First-principles data

compound & space group & system & method & remark & net spin moment [Bohr magnetons per atom] & measured \\
\hline
rhombohedral RhMgCa₂O₆ & R3̄, #148 & -1.2% biaxial strain in the (0001) plane & OFR2 & not the ground state & 0.27 & - \\
FeRu2Ga & Fm-3m & at 6 GPa & DFT (r2SCAN) & - & 0.81 & - \\
orthorhombic Pd₃Co₃Fe & Imm2, #44 & - & DFT (LDA) & - & 1.28 & - \\
tetragonal UAsTe & I4/mmm, #139 & - & DFT (LDA) & - & 0.56 & saturation moment per atom 0.43 μB (magnetization) \\
tetragonal Zn₄Cu₃Mn & P4/mmm, #123 & - & DFT-PBEsol & - & 0.33 & - \\
MnFeCo2Ni & Fmm2 & +2.4% biaxial strain in the (001) plane & vdW-DF2 & - & 1.39 & - \\
tetragonal MnCuRbTe₂ & I4̄m2, #119 & +2.4% uniaxial strain along [001], other dimensions held & HSE12s & - & 1.00 & - \\
trigonal Mn₃HgSe₃Te & P3m1, #156 & spins alternating (11-20) planes & MVS & - & 0.00 & - \\
rutile molybdenum(IV) oxide & P4₂/mnm, #136 & - & DFT (LDA) & doubtful: the run may have ended in a false, metastable or unconverged electronic or spin state & 0.00 & - \\
Y4Co3Zn & Pmm2 & +1% biaxial strain in the (010) plane, other dimensions held & DFT-PBEsol & - & 0.15 & - \\
Cr3FeCo4 & I4/mmm & - & LDA (VWN) & doubtful & 0.11 & - \\
CrHfF6 & I4/mmm & spins ferromagnetic & DFT (LDA) & - & 0.50 & - \\
orthorhombic In₂FeYb & Cmcm, #63 & - & DFT (r2SCAN) & - & 0.64 & - \\
CrCo2Ge & Fm-3m & -3% biaxial strain in the (110) plane & MVS & - & 1.01 & - \\
ilmenite nickel titanium trioxide & R3̄, #148 & +2% uniaxial strain along [0001] & PBEsol+U & - & 0.40 & unstrained NiTiO3 (R-3): saturation moment per atom 0.446 μB (in a saturating field, 1.5 K, pulsed-field magnetisation) \\
hexagonal SnZnMn₆ & P6̄m2, #187 & - & AM05 & not the ground state & 0.82 & - \\
tetragonal Tl₂PdIr₂FeTi₂ & P4̄m2, #115 & on the lattice of Ti2FeIr2PdAl2 & DFT (LDA) & - & 0.05 & - \\
tetragonal Pd₆RhCr & P4/mmm, #123 & - & DFT (r2SCAN) & doubtful & 0.00 & - \\
hexagonal PbFe & P6/mmm, #191 & spins up-up-down & WC & - & 0.38 & - \\
cubic Pb₃SnCo₈Mn₄ & Pm3̄m, #221 & - & DFT (r2SCAN) & - & 1.34 & - \\
cubic Co₂TiGe & Pm3̄m, #221 & - & DFT (r2SCAN) & - & 0.50 & Co2TiGe (L2_1, Fm-3m): saturation moment per atom 0.485 μB \\
Ba3Mn2O5 & Immm & on the lattice of Ba3Cu2O5 & DFT-PBEsol & - & 0.70 & - \\
Gd3AsO7 & C2221 & on the lattice of Gd3NbO7 & DFT (r2SCAN) & - & 1.91 & - \\
orthorhombic ordered Ta₀.₅Nb₂.₅Co₂Ni & Imm2, #44 & - & DFT-PBEsol & - & 0.03 & - \\